We ran PET-MAD-S 1.6+D3(BJ) (machine-learned potential) on Ag4HF3 (Pm-3m) and found that its atomic volume is 14 Å^3/atom.

As measured, ZrGeO4 (I41/a) has a volume of 10.41 Å³/atom (diffraction). When ZrGeO4 (Cmmm) is calculated with mBEEF, the atomic volume is 11 Å^3/atom.

When Ta3Cr (P4/mmm) (-2% biaxial strain in the (100) plane) is calculated with r2SCAN meta-GGA, the atomic volume is 16 Å^3/atom.

We ran HISS on TlInZnSiTe4 (I222) (+1.5% uniaxial deformation along [100]) and found that its atomic volume is 31 Å^3/atom.

Experiment gives PtS (P42/mmc) a volume of 18.36 Å³/atom (diffraction). When tetragonal PtS is calculated with HSEsol, the atomic volume is 18 Å^3/atom.

We ran r2SCAN+rVV10 on Mg8Ni3Rh (C2/m) and found that its atomic volume is 16 Å^3/atom.

When intermetallic MgLaScCd (F-43m) (-1% uniaxial deformation along [100]) is calculated with DFT (PBEsol), the atomic volume is 26 Å^3/atom.

When GaAl2As3 (I-4m2) (at 2 GPa) is calculated with PET-MAD-S 1.6+D3(BJ) (machine-learned potential), the atomic volume is 22 Å^3/atom.

Experiment gives GeTe (Fm-3m) a volume of 26.81 Å³/atom (diffraction). We ran DFT-LDA on alpha-GeTe (R3m) and found that its atomic volume is 25 Å^3/atom.

We ran PET-MAD-S 1.6+D3(BJ) (machine-learned potential) on Ba2SrCaSe4 (P2/m) and found that its atomic volume is 32 Å^3/atom.

We ran PET-MAD-S 1.6+D3(BJ) (machine-learned potential) on BiSbTe5 (Cm) (-2% uniaxial deformation along [010]) and found that its atomic volume is 37 Å^3/atom.

When intermetallic Ca2AgCd (Fm-3m) is calculated with r2SCAN+SOC, the atomic volume is 26 Å^3/atom.

We ran r2SCAN+rVV10 on cadmium yttrium bismuth oxide (Cd2YBiO6) (R3) and found that its atomic volume is 14 Å^3/atom.

When molybdenum carbide (Mo2C) (P-31m) is calculated with TM, the atomic volume is 12 Å^3/atom.

We ran DFT (PBEsol) on Ti3TaC2As2 (P3m1) and found that its atomic volume is 13 Å^3/atom.

As measured, GeS2 (I-42d) has a volume of 22.88 Å³/atom (diffraction). We ran BEEF-vdW on GeS2 (Cmc21) and found that its atomic volume is 22 Å^3/atom.